Calculations on HfO2 (space group Pca21) with MACE-MPA-0 (machine-learned potential) yield a cell volume per atom of 11.2 Å^3/atom. When HfO2 (P21/c) is measured, the volume is 11.53 Å³/atom (diffraction).
Calculations on In<sub>3</sub>P<sub>2</sub>As (space group I-4m2) with PET-OMAD-S (machine-learned potential) yield a cell volume per atom of 26.3 Å^3/atom.